Simulation summary

CrCu₂ZnN (P4/mmm), under biaxial strain of -3% in the (001) plane by LDA => calculated VBM–CBM gap 0.00 eV
Cu₅In₂ (Cccm) by LDA => calculated VBM–CBM gap 0.00 eV
NaMnSb2 (P4/nmm) by r²SCAN => calculated VBM–CBM gap 0.00 eV
HfZrTaS6 (Cm) by HISS => calculated VBM–CBM gap 0.00 eV
Na₃CrH₆ (C2/m) by HSEsol => calculated VBM–CBM gap 4.30 eV
La₂Ni₂In (P4/mbm), under biaxial strain of +2.4% in the (100) plane by LDA => calculated VBM–CBM gap 0.00 eV; vs experiment: unstrained La2Ni2In (P4/mbm): band gap 0 eV (a metal, no gap)
Ga₇AlS₈ (P3m1) by DD-RSH-CAM => calculated VBM–CBM gap 2.53 eV
Pd₃In (Pm3̄m) by rSCAN => calculated VBM–CBM gap 0.00 eV
Co₃Ni₃Ge₂Si₄ (Pm) by BEEF-vdW => calculated VBM–CBM gap 0.00 eV
RhCoAl₂ (Pm3̄m) by r²SCAN => calculated VBM–CBM gap 0.00 eV
TiGa2 (Cmmm), on the lattice of TiAl2 by r²SCAN => calculated VBM–CBM gap 0.00 eV
VO₂ (C2/m), at the lattice parameters of MnO₂ by HSE (remark: doubtful) => calculated VBM–CBM gap 0.46 eV; vs experiment: unstrained VO2 (monoclinic M1, P21/c): band gap 0.7 eV (approximate, insulating phase below 68 C)